Simulation summary

DFT-LDA gives monoclinic yttrium tantalate (P2/c, #13) a ΔH_f of -3.7 eV per atom. Measurements on it find a formation enthalpy of -2067 kJ/mol (M' monoclinic, powder, 298 K, oxide melt solution calorimetry with literature oxide enthalpies).